First-principles data

SrHfC<sub>4</sub> (C2/m) by r²SCAN => calculated band gap 0.0 eV
trigonal Cd1 Sb2 Ti1 (P3m1), using the CdZrSb2 cell parameters by SCAN => calculated band gap 0.0 eV
GeSc<sub>4</sub>Te<sub>7</sub> (P-3m1) by HSE03 => calculated band gap 1.1 eV
SrCu<sub>2</sub>Sb<sub>2</sub> (P-3m1) by revPBE => calculated band gap 0.0 eV; vs experiment: SrCu2Sb2 (P4/nmm): band gap 0 eV (a metal, no gap)
Au<sub>2</sub>Nb<sub>3</sub>S<sub>6</sub>Te (P-62m) by r2SCAN+rVV10 => calculated band gap 0.0 eV
ordered SnS<sub>0.5</sub>Se<sub>0.5</sub> (R-3m) by LDA (VWN) => calculated band gap 0.0 eV
ordered W<sub>0.5</sub>Mo<sub>0.5</sub>SSe, two-dimensional structure by GFN1-xTB (tight binding) => calculated band gap 1.7 eV
In<sub>2</sub>AlP<sub>2</sub>Sb (Imm2), +2% strain applied along the [001] axis by r²SCAN => calculated band gap 0.6 eV
MgZn<sub>2</sub>Te<sub>3</sub> (P3m1), +1.6% (11-20) biaxial strain by HSE06@PBE => calculated band gap 1.9 eV
GeSi3O8 (C2), +2.4% uniaxial strain along [010] by HSE06@PBE => calculated band gap 6.7 eV
orthorhombic germanium monosulfide by HSE06 => calculated band gap 1.7 eV; vs experiment: band gap 1.69 eV (orthorhombic layered, 80 K, optical absorption)
BaAl<sub>2</sub>HfO<sub>6</sub> (R32) by HSE06@PBE => calculated band gap 5.1 eV
ordered In<sub>0.2</sub>Ga<sub>0.2</sub>Al<sub>0.6</sub>N (R3m), +1% (0001) biaxial strain by r²SCAN => calculated band gap 1.6 eV
orthorhombic tin monosulfide (Pnma), -0.5% strain applied along the [001] axis by HSE06 => calculated band gap 1.3 eV; vs experiment: unstrained SnS (orthorhombic, Pnma): band gap 1.11 eV (single crystal, 77 K, indirect, optical absorption)
BaSnZr<sub>2</sub>O<sub>6</sub> (I-42m) by HSE06@PBE => calculated band gap 3.9 eV
ordered Hf<sub>0.75</sub>Ti<sub>0.25</sub>O<sub>2</sub> (P-42m), using the Hf<sub>3</sub>ZrO<sub>8</sub> cell parameters by B3LYP => calculated band gap 5.2 eV
tetragonal LiH<sub>2</sub>N, -3% (110) biaxial strain by GGA-PBEsol => calculated band gap 3.4 eV
lutetium scandate (R3m) by PBE0 => calculated band gap 5.5 eV
ordered W<sub>0.5</sub>Mo<sub>0.5</sub>SeTe (Pm), +5.4% shear deformation between [100] and [010] by PBE+D3(BJ) => calculated band gap 0.0 eV
Ga<sub>3</sub>AlN<sub>3</sub>Sb (Pmm2) by HSEsol => calculated band gap 0.0 eV
alpha-lead fluoride, +1% (010) biaxial strain, out-of-plane dimension fixed by HSE06@PBE => calculated band gap 5.6 eV; vs experiment: unstrained PbF2 (CaF2 type, Fm-3m): band gap 5.0 eV (approximate)
AlB<sub>5</sub>P<sub>6</sub> (P-62m), pressure: 2 GPa by HSE06@PBE => calculated band gap 0.6 eV
ordered Hf<sub>0.25</sub>Zr<sub>0.5</sub>Ti<sub>0.25</sub>O<sub>2</sub> (P2/m) by rSCAN => calculated band gap 2.2 eV
Zn<sub>2</sub>HfSiO<sub>6</sub> (R3), pressure: 4 GPa by HSE06@PBE => calculated band gap 5.5 eV